DFT results

compound  symmetry  system  theory  remark  result  experiment
ordered InAs<sub>0.4</sub>Sb<sub>0.6</sub>  C2/m, No. 12  -  DFT-HSE06  -  electronic DOS in a window of about ±0.2 eV centered on the Fermi energy 0.455 states/eV per atom  -
CaTl<sub>2</sub>O<sub>4</sub> (calcium thallium oxide)  Cmcm, No. 63  Mg incorporated on the Ca sublattice (MgCa), 1 in 6  DFT-HSE06  -  ΔE<sub>sub</sub> 1.80 eV  -
Ga3Al2B3P8  P222  Sn substituting for Ga (site 2 of 2), 1 in 6  r²SCAN+D3(BJ)  doubtful: it includes the strain energy of another functional's geometry  ΔE<sub>sub</sub> 2.05 eV  -
SrMgZnGe2  I-4m2  (100) surface, 4.4 Å film  DFT-r2SCAN  -  average distance from each atom to its closest neighbor 2.670 Å; slab thickness between the outermost nuclei 3.441 Å; shortest nearest-neighbor distance 2.499 Å  -
YbCr2Si2  I4/mmm  Lu substituting for Yb, 1 in 5  DFT-PBEsol  doubtful  electronic DOS in a window of about ±0.4 eV centered on the Fermi energy 2.016 states/eV per atom; spin polarisation of the electronic states near the Fermi level 10.38 %; net magnetic moment of the simulation cell (spin only) 2.567 Bohr magnetons  -
Cr1 Si1 Te3  R-3, No. 148  -  rev-vdW-DF2  -  maximum site-projected spin moment 3.021 Bohr magnetons  ordered moment 2.8 μB (rhombohedral van der Waals layered, single crystal, for Cr, 2 K, isothermal magnetization)
C1 Ge1 Si1  P1, No. 1  neutral antisite Si on the C sublattice (SiC) (site 4 of 4), 48-atom cell, from the pure elements  DFT-r2SCAN  -  formation enthalpy -0.61 eV  -
MnZn<sub>2</sub>O<sub>3</sub> (manganese zinc oxide)  Cc, No. 9  Se incorporated on the O sublattice (SeO) (site 1 of 3), 1 in 18  DFT-r2SCAN  -  a-axis lattice constant 5.699 Å; b lattice parameter 9.913 Å; c 5.682 Å; mean dopant–neighbour distance over the 4 closest atoms 2.376 Å; ΔV<sub>atom</sub>/V<sub>atom</sub> 3.588 %  -
CsFeGaF<sub>6</sub> (cesium iron gallium fluoride)  P312, No. 149  (11-20) surface, 5.4 Å film  DFT-r2SCAN  -  net spin moment 0.44 μB/atom  -
Nb10Mo  C2/m  (001) surface, 18.5 Å film  SG4  -  workfunction 3.73 eV  -
Pt-Pd-Al compound Pt<sub>4</sub>Pd<sub>3</sub>Al  C2/m, No. 12  Tl incorporated on the Al sublattice (TlAl), 1 in 4  PET-OMat-S (machine-learned potential)  -  ΔE<sub>sub</sub> 2.83 eV  -
Ge5 Sn1 Te6  Pm, No. 6  neutral missing Te atom (VTe) (site 1 of 4), 24-atom cell  DFT-r2SCAN  -  average outward breathing displacement of the defect's nearest neighbours -0.639 Å; max. displacement of host atoms 3.414 Å  -